DFT results

With r²SCAN+D3(BJ), we obtain for VTaCSe2 in P3m1, no. 156 ((11-20) biaxial strain, ε = +0.75%) a volume of 16.2 Å^3/atom.

With HISS, we obtain for Zn4Ag4Ge in I4/mmm a calculated energy gap of 0.00 eV.

Calculations on Lu2TeSeH2 in P-6m2, no. 187 ((1+1) SL) with r²SCAN yield a volume of 16.9 Å^3/atom.

With PET-OMat-S (machine-learned potential), we obtain for In4GaAsBi4 in R3m, no. 160 (remark: metallic, and in good metals electrons carry most of the heat; the lattice part leaves out scattering by electrons, so may be too high) a lowest zone-center optical phonon frequency (negative if imaginary) of 13.72 cm^-1, an average lattice thermal conductivity at 300 K of 2.539 W/(m·K), a lattice contribution to the thermal conductivity normal to the c axis at 300 K of 2.795 W/(m·K), a κL along the c axis at 300 K of 2.028 W/(m·K) and an average lattice thermal conductivity of the isotopically pure crystal at 300 K of 2.542 W/(m·K).

With AM05, we obtain for Zr3NbN4 in Pmm2, no. 25 (remark: doubtful: it includes the strain energy of another functional's geometry) a formation energy of -1.85 eV per atom.

Calculations on H4CrO2Br2 in C2/m, no. 12 with HLE16 (remark: doubtful) yield a reciprocal of the direction-averaged inverse hole effective mass of 2.840 mₑ.

With Stillinger-Weber (force field), we obtain for wurtzite zinc sulphide (under uniaxial strain of -1.2% in the [11-20] direction) a volume of 19.7 Å^3/atom. In the lab, unstrained ZnS (P63mc) shows a volume of 19.81 Å³/atom (diffraction).

With vdW-DF, we obtain for La2RuPd in Fm-3m, no. 225 (remark: doubtful: it includes the strain energy of another functional's geometry) a formation energy of -0.51 eV per atom.

With PBEsol, we obtain for Mo3Cu in P2/m, no. 10 a density of states within about 0.2 eV of the Fermi energy of 0.786 states/eV per atom, an average band velocity magnitude at EF of 4.042 10⁵ m/s, a GH of 77.80 GPa, a modulus of elasticity (Hill average) of 211.1 GPa, a VRH Poisson's ratio of 0.356 and a polycrystalline longitudinal sound velocity of 5.893 km/s.

Calculations on NaInSTe in Cc, no. 9 with r²SCAN+SOC yield a volume of 31.8 Å^3/atom.

Calculations on ordered Cd0.25Zn0.75WO4 in P2, no. 3 ((100) biaxial strain, ε = -1%) with HSE06 yield a calculated energy gap of 4.41 eV.

Calculations on Li2PbGeS4 in I-42m, no. 121 with LDA (remark: doubtful: it includes the strain energy of another functional's geometry) yield a formation energy of -0.92 eV per atom.

With rVV10, we obtain for ZrTi3F8 in R3m a bulk modulus B of 57 GPa.

Calculations on wurtzite CdSe in P63mc (+2% biaxial strain in the (10-10) plane) with PBEsol yield a volume of 28.6 Å^3/atom. In experiments on unstrained CdSe (P63mc), the volume is 28.05 Å³/atom (diffraction).

With MACE-MPA-0 (machine-learned potential), we obtain for AgInSb in Fmmm, no. 69 (remark: without LO-TO splitting) a highest optical phonon frequency at Γ of 136 cm^-1.

With HSE06+D3(BJ), we obtain for Hf2Sn3S4Se6 in P3m1, no. 156 a calculated energy gap of 1.01 eV.

Calculations on RbYRuH6 in F-43m, no. 216 (lattice parameters set to KYRuH6 values) with HSE06 yield a calculated lowest direct band-gap energy E_dir of 3.635 eV.

With HSE06, we obtain for Zr2AgAl in P4/mmm, no. 123 (uniaxially strained by +1.5% along [110], zero transverse strain) a calculated energy gap of 0.00 eV.

With r²SCAN+rVV10, we obtain for ordered CaGe2As0.5P1.5 in Pm, no. 6 (+6.75% shear deformation between [010] and [001]) a mean distance to the closest neighbouring atom of 2.542 angstrom, a shortest Ca nearest-neighbour distance of 2.788 angstrom and a d_max from Ca to its first coordination shell of 3.051 angstrom.

With HSE06, we obtain for CaAgZn2Al in Imm2, no. 44 a calculated energy gap of 0.00 eV.

With r²SCAN, we obtain for Na3WO3F3 in R3 an electron effective mass of 2.65 mₑ.

Calculations on ZrSiC2 in Pmn21, no. 31 with PBEsol yield a lowest zone-center optical phonon frequency (negative if imaginary) of 131.8 cm^-1.

With PBEsol+DMFT, we obtain for ZrNb2N3 in R32, no. 155 a largest screened d-shell local moment in the paramagnetic phase of 0.130 μ_B, a highest instantaneous on-site magnetic moment of the d electrons of 1.579 μ_B and a quasiparticle mass renormalization of 1.063.

With HSE06, we obtain for Cu2GaFeTe4 in I-4 a density of states within about 0.2 eV of the Fermi energy of 0.252 states/eV per atom, a spin polarization near the Fermi level of 90.37 % and a largest atomic spin magnetic moment of 3.362 μ_B.